Simulation summary

At the CHGNet 0.3.0 (machine-learned potential) level, B2 GdAu (at 4 gigapascals) shows a volume of 23.3 Å^3/atom. Experiment gives GdAu (Pm-3m) at ambient pressure a volume of 23.19 Å³/atom (diffraction).

According to SevenNet-l3i5 (machine-learned potential), BaSr2Hf3O9 [P4/mmm] has a formation energy per atom of -3.37 eV atom⁻¹.

According to DFT-PBE, a two-dimensional structure of GeInSbTe4 (same cell size and shape as GeBiSbTe4) (remark: doubtful) has an electron affinity of 4.85 eV.

According to DFT-PBE, Cu3SbS4 [I-43m] (same cell size and shape as Na3SbS4) has a calculated VBM–CBM gap of 0.00 eV. In the lab, unstrained Cu3SbS4 (famatinite, I-42m) shows a band gap of 0.74 eV (298 K).